hafnium dioxide (HfO2) (P3221, #154)
functional: GGA-PBEsol
volume: 24.3 Å³ per atom
measured: HfO2 (P21/c): volume = 11.53 Å³/atom (diffraction)